DFT (r2SCAN) run on SmLuO2I2 in P4mm finished: high-frequency dielectric constant ε∞ (r2SCAN) = 4.35
DFT (r2SCAN) run on LaNi4Si in Cmmm, (131) surface, no spin finished: surface energy = 1.63 J m⁻²
DFT-PBEsol run on CaY2O4 in Cmcm finished: cell volume per atom = 13.8 A^3/atom
DFT (r2SCAN) run on Nb2O5 in C2/c finished: calculated energy gap = 2.33 eV; vs experimental value: Nb2O5 (U3O8 type): band gap 3.3 eV
hybrid DFT (HSE06) run on BeGeP2 in I-42d finished: calculated minimum direct band gap = 1.92 eV, calculated Eg (with SOC) = 1.58 eV
DFT (r2SCAN) run on MgSi2C2 in R-3m finished: hydrogenic donor ionization energy ED = 24.8 meV, effective Bohr radius of a hydrogenic donor = 19.4 Å, static permittivity εs in the screened Coulomb potential of a point charge = 14.6
GW (G₀W₀@r²SCAN) run on LiNbSeS in P63mc, start: r²SCAN finished: calculated energy gap = 1.14 eV
DFT (r2SCAN) run on CePt8 in R32 finished: total magnetic moment per atom = 0.00 μ_B/atom
r²SCAN+rVV10 run on Hf2TaCl in R-3m finished: cell volume per atom = 20.7 A^3/atom
r²SCAN+rVV10 run on CsK2SnBS5 in P-1 finished: ΔHf = -1.07 eV/atom
DFT (r2SCAN) run on KBa6TaSi6F42 in R-3 finished: B0 = 42 GPa
DFT (r2SCAN) run on Lu2BeS4 in Pnma finished: ΔHf = -1.99 eV/atom
DFT (r2SCAN) run on TlScSiS4 in P21 finished: B0 = 31 GPa
DFT (r2SCAN) run on Sc2Hf3B2C4 in Cmcm finished: density = 8.53 g cm⁻³, signed distance to the hull of all other phases (positive above) = 97 meV atom⁻¹, atomisation energy per atom = 7.22 eV/atom, Fermi-level density of states = 0.24 per eV per atom
r²SCAN+rVV10 run on MgIn8 in Immm finished: total magnetic moment per atom = 0.00 μ_B/atom
r²SCAN+rVV10 run on B5C6N5 in P-6m2 finished: calculated energy gap = 0.00 eV
r²SCAN+rVV10 run on Ba4Be3SiO6N2 in C2/m finished: B0 = 105 GPa
DFT (r2SCAN) run on Pd5Au3InSn in C2/m finished: ΔHf = -0.38 eV/atom
DFT (r2SCAN) run on V2W10N13 in I4/mmm finished: ΔHf = -0.59 eV/atom
r²SCAN+rVV10 run on ordered K0.125Na0.875PtAsS2 in P1 finished: ΔHf = -0.77 eV/atom
r²SCAN+rVV10, against HSE06's band edges run on Zn3BeSe4 in I-42m, As on Se's site finished: defect acceptor level above the valence band edge = 0.94 eV, trap depth of the deepest defect level, relative to the nearest band edge = 0.94 eV, peak position of the acceptor luminescence band = 1.78 eV
DFT (r2SCAN) run on ordered Sc1.5In0.5N in P63/mmc finished: G-modulus = 93 GPa, modulus of elasticity = 226 GPa
G₀W₀@r²SCAN run on Mg3Be2Mo2N6 in P-3m1, start: r²SCAN finished: smallest direct quasiparticle gap from G0W0 on top of r2SCAN = 2.49 eV, Eg,dir − Eg (G0W0 on r2SCAN) = 1.06 eV
DFT (r2SCAN) run on RhIrCu2 in P4mm finished: ΔHf = 0.04 eV/atom
DFT (r2SCAN) run on EuLu6ZrMo12O48 in P1 (remark: the magnetic order is undecided) finished: total magnetic moment per atom = 0.10 μ_B/atom
DFT (r2SCAN) run on CaPtSn in P-62m, (10-10) surface finished: surface energy = 0.97 J m⁻²
the study of adsorption in HSE06 (starting from r²SCAN's structures) run on HfTa2Au in P4/nmm, (001) surface finished: HSE06 adsorption energy of CO = -0.70 eV
DFT (r2SCAN) run on BaIrAs2 in P21/m finished: cell volume per atom = 24.3 A^3/atom
r²SCAN+U+rVV10 run on CuSi2O4(OH) in P-1 finished: calculated energy gap = 2.17 eV
DFT (r2SCAN) run on KPO3 in P213 finished: cell volume per atom = 17.3 A^3/atom; vs experimental value: KPO3 (Pnma): volume 17.11 Å³/atom (diffraction)
DFT (r2SCAN) run on LaRh2Al3 in P6/mmm finished: density = 6.53 g cm⁻³, signed distance to the hull of all other phases (positive above) = 82 meV atom⁻¹, atomisation energy per atom = 5.13 eV/atom, Fermi-level density of states = 0.55 per eV per atom
DFT (r2SCAN) run on Y3Th2Sn3 in P63/mcm, (10-12) surface finished: surface energy = 1.04 J m⁻²